When Ca3Ga2Si3 (Cmcm) is calculated with r2SCAN meta-GGA, the permittivity at 633 nm (ε1) is 9.2 and the permittivity at 633 nm (ε2) is 13.
When Cu3PdSr3 (C2/m) is calculated with r2SCAN meta-GGA, the resistivity times mean free path along worst axis is 35.9 ×10⁻¹⁶ Ω m².
We ran r²SCAN+rVV10 on BiCe2Cs3Se6 (C2/m) and found that its energy above hull is 0.0 meV/atom, its cohesive energy is 4.14 eV/atom and its density is 5.46 g/cm³.
We ran r2SCAN meta-GGA on AlGaLa2 (Amm2) and found that its elastic constant (C11) is 93.0 GPa, its elastic constant (C12) is 23.3 GPa, its elastic constant (C13) is 27.2 GPa, its elastic constant (C22) is 74.4 GPa, its elastic constant (C23) is 31.9 GPa and its elastic constant (C33) is 79.9 GPa.
We ran r2SCAN meta-GGA on Co2FeTa (P4/mmm) and found that its bulk modulus is 235 GPa.
When TaTi2C3 (Pnma) is calculated with r2SCAN meta-GGA, the nearest neighbours (Ti–C) is 2.16 Å and the nearest neighbours (Ta–C) is 2.17 Å.
When CuNiSnO4 (Imma) is calculated with r²SCAN+U, the nearest neighbours (Cu–O) is 1.93 Å, the nearest neighbours (Sn–O) is 2.06 Å and the nearest neighbours (Ni–O) is 2.08 Å.
We ran r2SCAN meta-GGA on Al4InAu3Ca2 (P-4m2) and found that its resistivity times mean free path along worst axis is 20.7 ×10⁻¹⁶ Ω m².
When Rb3Au3Bi2 (R-3m) is calculated with r²SCAN+rVV10, the distance to the next valence band is 0.14 eV.
When HgAsP (P-1) is calculated with r²SCAN+rVV10, the electrons per atom (filled shells, P 3p) is 3.4 and the band centre from the Fermi level (filled shells, P 3p) is -4.57 eV.
When TiP-type HfP (P63/mmc) is calculated with r2SCAN meta-GGA, the resistivity times mean free path along worst axis is 39.3 ×10⁻¹⁶ Ω m².
We ran r2SCAN meta-GGA on U2PN2 (P-3m1) and found that its magnetisation is 0.42 T and its spin polarisation at Fermi level is 100 %.
When Rh2ZrHf3 (P4/mmm) is calculated with r2SCAN meta-GGA, the mean Bader basin volume (Hf) is 16.8 Å³, the mean Bader basin volume (Zr) is 19.5 Å³ and the mean Bader basin volume (Rh) is 21.7 Å³.
When ScSbO3 (R3m) is calculated with r2SCAN meta-GGA, the energy above hull is 67 meV/atom, the cohesive energy is 5.58 eV/atom, the density is 4.82 g/cm³ and the formation energy with spin-orbit coupling is -2.558 eV/atom.
We ran r²SCAN+U on zinc manganese oxide (I41/a) and found that its volume is 10.7 Å³ per atom. Experimentally, ZnMn2O4 (I41/amd) has a volume of 10.80 Å³/atom (diffraction).
We ran r2SCAN meta-GGA on AgCu4Sr2As3 (P-4m2) and found that its states at the Fermi level per eV per atom of its element (Sr 4d) is 0.18, its states at the Fermi level per eV per atom of its element (Cu 3d) is 0.14, its states at the Fermi level per eV per atom of its element (Ag 4d) is 0.039, its states at the Fermi level per eV per atom of its element (As 4s) is 0.014 and its states at the Fermi level per eV per atom of its element (As 4p) is 0.40.